Computed values

## HfTiNb<sub>2</sub>Si<sub>4</sub> (Pmmm)
MACE-MPA-0 (machine-learned potential) results
remark: doubtful: the cell is unstable against strain in DFT
B<sub>0</sub>: 149 GPa

## LaNb<sub>2</sub>Si<sub>2</sub>C (P4/mmm)
HSE06 results
remark: doubtful: it includes the strain energy of another functional's geometry
formation energy: -0.7 eV per atom

## Cd<sub>4</sub>Cu<sub>3</sub> (I4/mmm)
optPBE-vdW results
theoretical band gap: 0.0 eV

## Sc2AuTl (P4/mmm)
r²SCAN+SOC results
volume: 21 Å³ per atom

## GaScAl<sub>2</sub>N<sub>4</sub> (I-4m2)
MACE-MPA-0 (machine-learned potential) results
c<sub>44</sub>: 181.3 GPa
VRH Poisson's ratio: 0.251
polycrystalline longitudinal sound velocity: 8.928 km/s
S-wave velocity of the polycrystalline material: 5.147 km/s
Debye temperature from elastic constants: 797.9 K

## YIr<sub>3</sub>Si<sub>2</sub> (P6/mmm)
r2SCAN results
volume: 16 Å³ per atom

## MgHgS2 (Cm), +2% biaxial strain in the (001) plane, other dimensions held
LDA results
E<sub>strain</sub>: 8.096 meV atom⁻¹
direction-averaged in-plane stress σ<sub>ip</sub> (positive for tension): 2.643 GPa

## strontium pyrotantalate (Sr<sub>2</sub>Ta<sub>2</sub>O<sub>7</sub>) (Cmc2<sub>1</sub>)
HSE06 results
theoretical direct gap E<sub>g</sub>,dir: 4.400 eV
measured: Sr2Ta2O7 (Cmcm): band gap 4.6 eV